- full-Heusler Co2MnGa: PBEsol lattice parameter a 5.656 angstrom, density 8.905 g/cm³, mean NN distance 2.449 angstrom, min. internuclear distance 2.449 angstrom; vs observed: a = 5.767 Å
- orthorhombic Ba2 Hg1 In1 in Immm: PBEsol Debye temperature from elastic constants 153.1 K